Calculated properties

Formula	Symmetry	Case	Theory	Remark	ω_max(Γ) [1/cm]	observed
tetragonal Hg2SnSiAs4	I-4	-	PET-OMAD-S (machine-learned potential)	without LO-TO splitting	356	-
rhombohedral CdO	R3m	uniaxial strain ε = +2% along [0001]	r²SCAN	without LO-TO splitting	467	unstrained CdO (rocksalt, Fm-3m): highest zone-centre phonon = 262 cm⁻¹ (infrared measurements)
trigonal GaAl3P3Sb	P3m1	-	MACE-MPA-0 (machine-learned potential)	without LO-TO splitting	438	-
tetragonal YBaCuFeO5	P4mm	-	r²SCAN	not the ground state; without LO-TO splitting	631	YBaCuFeO5 (alloy, P4/mmm): highest zone-centre phonon = 675 cm⁻¹ (300 K, Raman)
famatinite (Cu3SbS4)	-	biaxial ε∥ = +1.6%, (100) plane	PET-MAD-S 1.6 (machine-learned potential)	without LO-TO splitting	311	Cu3SbS4 (I-42m): highest zone-centre phonon = 344 cm⁻¹ (film, Raman)
Pb2CdI6	P-31m	-2.25% biaxial strain in the (0001) plane, other dimensions held	PET-OMAD-S+D3(BJ) (machine-learned potential)	without LO-TO splitting	132	-
D022 VPd3	-	biaxial ε∥ = +2%, (001) plane	vdW-DF2	without LO-TO splitting	185	-
Mo2Ru3Ni	P3m1	+2.25% shear strain between [11-20] and [1-100]	r²SCAN	without LO-TO splitting	250	-
cubic Zr2MoAu	Fm-3m	biaxial ε∥ = +1%, (001) plane	HISS	without LO-TO splitting	202	-
Ga4PAs2Sb	I-4	-	LC-ωPBE	without LO-TO splitting	379	-
rhombohedral InGa5BP7	R3m	-	PET-OMAD-S (machine-learned potential)	without LO-TO splitting	707	-
ZrNi5	Cmmm	+1.6% uniaxial strain along [010], other dimensions held	PET-OMAD-S (machine-learned potential)	without LO-TO splitting	256	-
rhombohedral CdHg3Te4	R3m	pressurized to 1 GPa	PET-MAD-S 1.6 (machine-learned potential)	without LO-TO splitting	152	-
tetragonal YRhCoP2	I-4m2	-	GGA-PBEsol	not the ground state; without LO-TO splitting	411	-
orthorhombic Ba2Ag3Ga	Pmm2	-	PET-OMat-S (machine-learned potential)	without LO-TO splitting	140	-
NbTiS3Te	P3m1	-	r2SCAN+D3(BJ)	without LO-TO splitting	401	-
orthorhombic Sc3As2S	Immm	pressurized to 5 GPa	GGA-PBEsol	without LO-TO splitting	320	-
In5N4As	I-4m2	-	r²SCAN	without LO-TO splitting	528	-
rhombohedral Sc2Si3Ge	R-3m	-	HISS	without LO-TO splitting	429	-
rhombohedral CaGa2Sb2O7	R32	-	LDA	without LO-TO splitting	842	-
V2TiSiC4	P3m1	+2.25% uniaxial strain along [0001]	r²SCAN	without LO-TO splitting	726	-
orthorhombic KNa2AuO2	Pnnm	-	N12	without LO-TO splitting	585	-
monoclinic CaC2N2Se2	C2/c	-	GGA-PBEsol	without LO-TO splitting	2021	-
orthorhombic Ti5Co	Cmmm	-	MACE-MPA-0 (machine-learned potential)	without LO-TO splitting	207	-
rhombohedral KHBr2	R-3m	lattice fixed to that of KHCl2	optPBE-vdW	without LO-TO splitting	1047	-
tetragonal Rb2RuClBr5	I4mm	-	r²SCAN	without LO-TO splitting	310	-
orthorhombic CCl2F2	Fdd2	pressurized to 3 GPa	r2SCAN+D3(BJ)	without LO-TO splitting	1123	-
rhombohedral Al2ZnGeO6	R3	lattice fixed to that of Sc2ZnGeO6	GGA-PBEsol	without LO-TO splitting	581	-
orthorhombic Mg2ZrO4	Pbam	-	r²SCAN	without LO-TO splitting	725	-
hexagonal BaInBO3F2	P6_3/m	-	r²SCAN	without LO-TO splitting	1280	-
LaCuZnGa2	I-4m2	-	HSE	without LO-TO splitting	212	-
orthorhombic HfIrSi2	Pmn2_1	-	HSE	without LO-TO splitting	412	-